rVV10 predicts that C₁₈H₁₈Br₂N₂O₂ (space group P1̄) (at a pressure of 1 GPa) has an atomic volume of 9.4 A^3/atom. Measurements on C18H18Br2N2O2 (P-1) at ambient pressure find a volume of 10.70 Å³/atom (296 K, diffraction).
CHGNet 0.3.0 (machine-learned potential) predicts that Hf₃Fe (space group Cmcm) (ε_biax = +3% in the (001) plane) (remark: doubtful: it relaxed to a cell whose proportions differ from the given one's by over 8%) has an atomic volume of 19.5 A^3/atom.
PBEsol predicts that YGe₃ (space group I4/mmm) has an atomic volume of 19.5 A^3/atom.
MACE-MPA-0 (machine-learned potential) gives Zr₂NbSi₂ (space group P4/mbm) (uniaxial strain ε = -1.2% along [110]) an atomic volume of 17.6 A^3/atom.
r²SCAN predicts that ScHfN (space group P6̄m2) has an atomic volume of 15.4 A^3/atom.
SevenNet-l3i5 (machine-learned potential) predicts that La₂Ir₃RhGe₄ (space group P4̄m2) (at a pressure of 5 GPa) has an atomic volume of 18.5 A^3/atom.
rev-vdW-DF2 gives V2Mo2SeTe7 (space group P3m1) an atomic volume of 24.6 A^3/atom.
PBEsol gives bcc Nb (uniaxial strain ε = -3% along [001]) an atomic volume of 17.4 A^3/atom. Measurements on unstrained Nb (Im-3m) find a volume of 18.07 Å³/atom (diffraction).
PBEsol gives argutite (GeO₂) an atomic volume of 9.4 A^3/atom. Experiment gives it a volume of 9.26 Å³/atom (diffraction).
PET-OMat-S (machine-learned potential) gives SnCd₄S₃Se₂ (space group C2/m) an atomic volume of 22.8 A^3/atom.
PBEsol gives PbGe3Te4 (space group R3m) an atomic volume of 28.9 A^3/atom.
LDA gives Au₂SnSb₂ (space group R3̄m) (ε_biax = +3% in the (0001) plane) an atomic volume of 23.2 A^3/atom.
r²SCAN predicts that Ba₂RhPdSn₄ (space group Amm2) (at a pressure of 1.5 GPa) has an atomic volume of 26.6 A^3/atom.
r²SCAN gives MgCo₂Pb (space group P4/mmm) an atomic volume of 14.7 A^3/atom.
r²SCAN+D3(BJ) predicts that Mg₂AgCl₅ (space group Cmcm) has an atomic volume of 22.2 A^3/atom.
r²SCAN predicts that gamma-Ba₄Ta₂O₉ (space group P6₃/m) has an atomic volume of 17.7 A^3/atom. Measurements on Ba4Ta2O9 (P63/m) find a volume of 17.83 Å³/atom (diffraction).
r²SCAN predicts that Ta₃VC₄ (space group Pm3̄m) (uniaxial strain ε = +0.8% along [001]) has an atomic volume of 10.8 A^3/atom.
r²SCAN gives NbRu₄Al₃ (space group I4/mmm) an atomic volume of 13.9 A^3/atom.
PET-OMAD-S+D3(BJ) (machine-learned potential) gives MgHgZn₂TeSe₃ (space group Cm) (Cm chemical order, 67% hetero-pairs) an atomic volume of 25.3 A^3/atom.
LDA predicts that TaPd₃ (space group Pmmn) has an atomic volume of 14.7 A^3/atom. When TaPd3 (I4/mmm) is measured, the volume is 15.01 Å³/atom (diffraction).
r²SCAN gives Y₂CoIr₂Pd (space group C2/m) (remark: not the ground state) an atomic volume of 17.5 A^3/atom.
r²SCAN gives Ce2CuRuSi2 (space group P-4m2) (remark: doubtful: the cell isn't fully relaxed) an atomic volume of 19.8 A^3/atom.
PBEsol predicts that CrMnPd₆ (space group P4/mmm) has an atomic volume of 14.1 A^3/atom.
rev-vdW-DF2 gives CaS₂C₂O₆Cl₆ (space group R3̄) an atomic volume of 18.4 A^3/atom.
r²SCAN gives LaZrNbO₆ (space group P3̄1c) an atomic volume of 14.4 A^3/atom.
PBEsol predicts that LaZnHfAs₃ (space group P2₁/m) has an atomic volume of 22.0 A^3/atom.
PET-OMAD-S (machine-learned potential) predicts that Zn₂CdHg₂Se₂Te₃ (space group P1) (Cm chemical order, 46% hetero-pairs) has an atomic volume of 29.4 A^3/atom.
PBEsol predicts that K₄TlInCl₆ (space group C2/m) (ε_biax = +0.5% in the (010) plane) has an atomic volume of 30.9 A^3/atom.
PBEsol gives PMCA Cu₂ZnSnS₄ an atomic volume of 19.4 A^3/atom. As measured, Cu2ZnSnS4 (I-4) has a volume of 20.02 Å³/atom (293 K, diffraction).
GFN1-xTB (tight binding) predicts that Ag₈Ga (space group I4/mmm) has an atomic volume of 18.7 A^3/atom.
r²SCAN gives Cd₃Pb₅O₈ (space group Cm) an atomic volume of 17.8 A^3/atom.
PET-OMat-S+D3(BJ) (machine-learned potential) gives Xe (space group R-3m) (at 4 GPa) an atomic volume of 40.5 A^3/atom.